First-principles data

With DFT-PBEsol, we obtain for LaYLu2O6 (space group P4/mmm) (remark: without LO-TO splitting) a maximum zone-center phonon frequency (no LO-TO splitting) of 793 1/cm.

Calculations on IrSi2 (space group Fm-3m) (+2.4% uniaxial strain along [001], other dimensions held) with PET-OMAD-S (machine-learned potential) (remark: without LO-TO splitting) yield a maximum zone-center phonon frequency (no LO-TO splitting) of 293 1/cm.

Calculations on Au₄InBi (space group R3) (ε_[0001] = -1.5%, uniaxial) with DFT-PBEsol (remark: without LO-TO splitting) yield a maximum zone-center phonon frequency (no LO-TO splitting) of 188 1/cm.

With PET-OMat-S (machine-learned potential), we obtain for GaAlNP (space group P3m1) (remark: without LO-TO splitting) a maximum zone-center phonon frequency (no LO-TO splitting) of 643 1/cm.

Calculations on CoNiCu₂ (space group P3m1) with EAM (force field) (remark: without LO-TO splitting) yield a maximum zone-center phonon frequency (no LO-TO splitting) of 299 1/cm.

With SevenNet-l3i5 (machine-learned potential), we obtain for Ti₂MnRu (space group P4/mmm) (remark: without LO-TO splitting) a maximum zone-center phonon frequency (no LO-TO splitting) of 284 1/cm.

In experiments on KBr (Fm-3m), the highest zone-centre phonon is 115 cm⁻¹ (film, far-infrared transmission). Calculations on KBr (space group Pm-3m) (on the lattice of TlBr) with DFT-PBE (remark: without LO-TO splitting) yield a maximum zone-center phonon frequency (no LO-TO splitting) of 74 1/cm.

Calculations on Ta₄InTe₄Se₄ (space group F4̄3m) with MACE-MPA-0 (machine-learned potential) (remark: without LO-TO splitting) yield a maximum zone-center phonon frequency (no LO-TO splitting) of 204 1/cm.

Calculations on TaWVP₃ (space group Cm) with PET-OMAD-S (machine-learned potential) (remark: without LO-TO splitting) yield a maximum zone-center phonon frequency (no LO-TO splitting) of 444 1/cm.

Calculations on Ag₂AlBZrO₆ (space group R3m) with MACE-MPA-0 (machine-learned potential) (remark: without LO-TO splitting) yield a maximum zone-center phonon frequency (no LO-TO splitting) of 1101 1/cm.

As measured, NaBr (Fm-3m) has a highest zone-centre phonon of 135 cm⁻¹ (film, far-infrared transmission). With DFT-r2SCAN, we obtain for B1 sodium bromide (remark: without LO-TO splitting) a maximum zone-center phonon frequency (no LO-TO splitting) of 141 1/cm.

When SrS (Fm-3m) is measured, the zone-centre TO phonon is 185 cm⁻¹. Calculations on rock-salt strontium sulphide with rSCAN (remark: without LO-TO splitting) yield a maximum zone-center phonon frequency (no LO-TO splitting) of 187 1/cm.

Calculations on CsCl-type IrAl (under uniaxial strain of -3% in the [111] direction, other dimensions fixed) with DFT (LDA) (remark: without LO-TO splitting) yield a maximum zone-center phonon frequency (no LO-TO splitting) of 353 1/cm.

With PET-OMat-S (machine-learned potential), we obtain for NbW₂C₂N (space group P3m1) (remark: without LO-TO splitting) a maximum zone-center phonon frequency (no LO-TO splitting) of 720 1/cm.

With DFT-PBE, we obtain for Mg₂AsH (space group P4/mmm) (remark: without LO-TO splitting) a maximum zone-center phonon frequency (no LO-TO splitting) of 826 1/cm.

With MACE-MPA-0 (machine-learned potential), we obtain for RuNi2Cu (space group R3m) (remark: without LO-TO splitting) a maximum zone-center phonon frequency (no LO-TO splitting) of 253 1/cm.

With PET-OMat-S (machine-learned potential), we obtain for SnHg₂SeTe₂ (space group P3̄m1) (remark: without LO-TO splitting) a maximum zone-center phonon frequency (no LO-TO splitting) of 121 1/cm.

Calculations on ScInN2 (space group R-3m) (-2.4% biaxial strain in the (0001) plane) with DFT-PBEsol (remark: without LO-TO splitting) yield a maximum zone-center phonon frequency (no LO-TO splitting) of 610 1/cm.

With PET-OMat-S (machine-learned potential), we obtain for Fe₂Co₃Ni₂ (space group I4mm) (remark: without LO-TO splitting) a maximum zone-center phonon frequency (no LO-TO splitting) of 297 1/cm.

Calculations on Li₂NbBiS₆ (space group R3̄) with MACE-MPA-0 (machine-learned potential) (remark: doubtful: it relaxed to a cell whose proportions differ from the given one's by over 8%; without LO-TO splitting) yield a maximum zone-center phonon frequency (no LO-TO splitting) of 349 1/cm.

In the lab, Si0.75Ge0.25 (diamond-type random alloy, Fd-3m) shows a highest zone-centre phonon of 502 cm⁻¹ (film, 300 K, Raman scattering). Calculations on GeSi₃ (space group R3m) ((0001) in-plane biaxial strain of +1.5%) with DFT-PBE (remark: without LO-TO splitting) yield a maximum zone-center phonon frequency (no LO-TO splitting) of 468 1/cm.

Calculations on CdZnSe₂ (space group P4̄m2) with PET-MAD-S 1.6 (machine-learned potential) (remark: without LO-TO splitting) yield a maximum zone-center phonon frequency (no LO-TO splitting) of 198 1/cm.

Calculations on Ge₂Si (space group Imm2) (pressure: 2 GPa) with GFN1-xTB (tight binding) (remark: without LO-TO splitting) yield a maximum zone-center phonon frequency (no LO-TO splitting) of 340 1/cm.

Calculations on KNaBiNbO₆ (space group Pmmm) with DFT-PBEsol (remark: without LO-TO splitting) yield a maximum zone-center phonon frequency (no LO-TO splitting) of 746 1/cm.